Simulation summary

formula; space group; system; expt.; method; remark; result
NaGaSe2O8; C2/m, monoclinic; at the lattice parameters of AgGaSe2O8; -; HSE06 hybrid DFT; -; calculated smallest direct gap 5.102 eV
SrZn2P; I-4m2; -; -; DFT (PBEsol); -; elastic Debye temperature 265.4 K
Au2In; Cmc21; -; -; PET-OMat-S (machine-learned potential); doubtful: it relaxed to a cell whose proportions differ from the given one's by over 8%; volume 20.8 Å³/atom
luzonite-type InGa3P4; -; -; -; HSE06 hybrid DFT; -; calculated band gap 2.06 eV
Be4SO3; Amm2, orthorhombic; -; -; r2SCAN meta-GGA; without LO-TO splitting; highest zone-center phonon 912 cm-1
Mg2YBiO6; R3; -; -; DFT (PBEsol); without LO-TO splitting; highest zone-center phonon 604 cm-1
Zr2Fe2Al; Immm, orthorhombic; -; -; SevenNet-l3i5 (machine-learned potential); -; bulk modulus 126 GPa
Ge4P5N3; R3, rhombohedral; -; -; optB88-vdW; -; density of states within about 0.4 eV of the Fermi level 0.328 states/eV per atom
Ca2In3GaTe8; Pm, monoclinic; (010)-plane biaxial strain: +1.2%; -; PET-OMat-S (machine-learned potential); -; volume 35.2 Å³/atom
Cu2CdSnTe4; I-42m, tetragonal; -; -; HSE06 hybrid DFT; -; volume 30.5 Å³/atom
Sc2SbS; R-3m, rhombohedral; -; -; PET-OMat-S (machine-learned potential); -; volume 21.4 Å³/atom
Al2BPAs2; P3m1, trigonal; -; -; HSE06 hybrid DFT; -; calculated band gap 1.13 eV
BaNi2Si; Pmmn, orthorhombic; -; -; DFT (PBEsol); -; "lowest optical phonon at the zone centre (negative if imaginary) 52.43 cm⁻¹; electron-phonon coupling constant λ 0.263; electrons' mean free path at 300 K 9.357 nm"
Al4PAs2Sb; R3m, rhombohedral; uniaxial strain ∥ [0001]: +1%; -; r2SCAN meta-GGA; -; "lowest optical phonon at the zone centre (negative if imaginary) 53.42 cm⁻¹; mean lattice thermal conductivity at 300 K 35.83 W/(m K); lattice thermal conductivity across the c axis at 300 K 43.11 W/(m K); mean lattice thermal conductivity at 300 K with a single isotope of each element 36.19 W/(m K)"
ZnCdHgAsI3; Pm, monoclinic; -; -; DFT (PBEsol); -; electron effective mass 0.12 m_e
HfCu; Pmma, orthorhombic; at the lattice parameters of HfPd; -; r2SCAN+SOC; -; "density of states within about 0.2 eV of the Fermi level 1.262 states/eV per atom; mean Fermi velocity 2.272 10⁵ m/s"
CaGaAlSe2S2; P21, monoclinic; -; -; DFT-LDA; -; "energy of mixing from CaGaAlS4 and CaGaAlSe4 in the Cmcm structure 4.939 meV/atom; hole mass (harmonic mean over directions) 1.133 m_e"
GaAl3AsSb3; P3m1, trigonal; uniaxial strain ∥ [0001]: +1.2%; -; r2SCAN meta-GGA; -; lowest optical phonon at the zone centre (negative if imaginary) 45.10 cm⁻¹
InAlPSb; Pmm2, orthorhombic; -; -; PBEsol on HSE06 bands + spin-orbit coupling; -; "electron mobility at 300 K (mean over directions) 1511 cm²/(V s); electron mobility at 300 K (in the strained plane, on average) 1537 cm²/(V s); electron mobility at 300 K (normal to the strained plane) 1460 cm²/(V s); hole mobility at 300 K (mean over directions) 484.4 cm²/(V s); hole mobility at 300 K (in the strained plane, on average) 574.8 cm²/(V s); hole mobility at 300 K (normal to the strained plane) 303.5 cm²/(V s)"
Ti4AlC2S; P-6m2, hexagonal; -; -; r2SCAN meta-GGA; -; "resistivity from phonons at 300 K (in the basal plane) 14.18 μΩ cm; resistivity from phonons at 300 K (along c) 32.44 μΩ cm; electron-phonon coupling constant λ 0.132; electrons' mean free path at 300 K 16.15 nm"
TaO; P4/nmm, tetragonal; uniaxial strain ∥ [001]: -1.2%; unstrained TaO (Fm-3m): volume 10.50 Å³/atom (diffraction); optPBE-vdW; -; volume 11.7 Å³/atom
Zn2ZrN2; P-3m1; -; -; HISS; -; calculated band gap 0.00 eV
CsNa2Bi; Pmmn; -; -; r2SCAN meta-GGA; -; volume 41.2 Å³/atom
BiGaO3; Cm, monoclinic; under 12 GPa pressure; -; r2SCAN meta-GGA; -; volume 11.7 Å³/atom
AgCaAsS4; I-4, tetragonal; -; -; MACE-MPA-0 (machine-learned potential); without LO-TO splitting; highest zone-center phonon 363 cm-1
SrAs2SeS3; P1, triclinic; -; -; DFT (PBEsol); doubtful: it relaxed to a cell whose proportions differ from the given one's by over 8%; "hole mass (harmonic mean over directions) 1.096 m_e; shear modulus (Hill average) 7.53 GPa; Young's modulus (Hill average) 20.07 GPa; highest zone-centre vibration of the computed cell 396.7 cm⁻¹; energy of mixing from SrAs2S4 and SrAs2Se4 in the P1 structure 0.027 meV/atom; Poisson's ratio (Hill average) 0.333"
AsSBr; P21/m, monoclinic; -; -; HSE06+D3; -; "lattice constant a 6.288 Å; lattice constant b 3.711 Å; lattice constant c 6.729 Å; density 3.953 g/cm³; mean distance to the nearest neighbour 2.430 Å; mean distance from S to its 3 nearest neighbours 2.432 Å"
NaBO2; Cmc21, orthorhombic; -; -; DD-RSH-CAM; -; calculated band gap 9.41 eV
YCuMo2O8; P-1, triclinic; -; -; MACE-MPA-0 (machine-learned potential); -; lowest optical phonon at the zone centre (negative if imaginary) 49.24 cm⁻¹
YAuSSe; Cmm2, orthorhombic; -; -; DD-r2SCANH; -; calculated band gap 1.18 eV
Lu2In; P63/mmc; on the lattice of Y2In; -; DFT (PBEsol); -; "mean distance to the nearest neighbour 3.159 Å; mean distance from the Lu site to its first shell of neighbours 3.419 Å"
AuSb2; Pnnm, orthorhombic; at the lattice parameters of PdSb2; -; DFT (PBEsol); without LO-TO splitting; highest zone-center phonon 197 cm-1